First-principles data

DFT (PBEsol) run on YScSi₂O₇ (C2, No. 5), +3.6% biaxial strain parallel to (001) finished: lowest zone-center optical phonon frequency (negative if imaginary) = 110.7 cm^-1, average high-frequency dielectric constant = 3.485, directionally averaged long-wavelength refractive index = 1.867
DFT (PBEsol) run on NbP (niobium monophosphide) (I4₁md, No. 109), +0.5% biaxial strain parallel to (001) (remark: without LO-TO splitting) finished: highest phonon wavenumber at q = 0 (without LO–TO splitting) = 390 cm^-1; vs experiment: unstrained NbP (non-centrosymmetric body-centred tetragonal (NbAs type), I41md): highest zone-centre phonon 389.2 cm⁻¹ (single crystal, 300 K, polarized micro-Raman)
SCAN run on In₅Al₃N₈ (C2/m, No. 12), +1% biaxial strain parallel to (010) finished: hole eff. mass (directional harmonic avg.) = 0.692 m_0
hybrid DFT (HSE06) run on Cs₂CoSiO₄ (Cmc2₁, No. 36), FM finished: largest on-site spin moment = 2.646 Bohr magnetons
MACE-MPA-0 (machine-learned potential) run on TiZrMo₄N₆ (P3m1, No. 156) finished: volume per atom = 10.4 Å3/atom
DFT (PBEsol) run on BaSrHf2O6 (P4/mmm), -1.6% biaxial strain in the (110) plane finished: lattice parameter along the a axis = 5.810 Å, c-axis lattice parameter = 4.058 Å, ρ = 8.220 g/cm3, mean NN distance = 2.187 Å, shortest O–neighbor distance in the first coordination shell = 2.029 Å, distance from O to its farthest first-shell neighbor = 2.090 Å
hybrid DFT (HSE06) run on In2GaP2As (P3m1) finished: computed smallest direct gap = 0.816 eV
SevenNet-l3i5 (machine-learned potential) run on TiLi₂Al (Fm-3m, No. 225) finished: polycrystalline P-wave velocity = 5.099 km s⁻¹, S-wave velocity of the polycrystalline material = 2.924 km s⁻¹, Debye temperature (elastic) = 391.6 K
PET-OMAD-S (machine-learned potential) run on CsCl-type CoGa, [110] axis strained uniaxially by -2.4% (remark: without LO-TO splitting) finished: highest phonon wavenumber at q = 0 (without LO–TO splitting) = 247 cm^-1
DFT (PBE) run on wurtzite gallium monophosphide, (10-10)-plane biaxial strain: +1.6%, cell clamped out of plane finished: mean NN distance = 2.396 Å, shortest Ga–neighbor distance in the first coordination shell = 2.396 Å, distance from Ga to its farthest first-shell neighbor = 2.426 Å
GFN1-xTB (tight binding) run on SiGe (Imm2, No. 44), (001)-plane biaxial strain: +2%, cell clamped out of plane finished: ΔE vs. the undeformed cell = 9.932 meV/atom, average in-plane normal stress (+ tensile, − compressive) = 3.242 GPa
PET-OMat-S (machine-learned potential) run on HfVSe₂Te₂, atomically thin sheet, +1% uniaxial strain along the shortest lattice vector finished: ΔE vs. the undeformed cell = 0.546 meV/atom, 2D uniaxial stress σ (positive in tension) = 0.443 N/m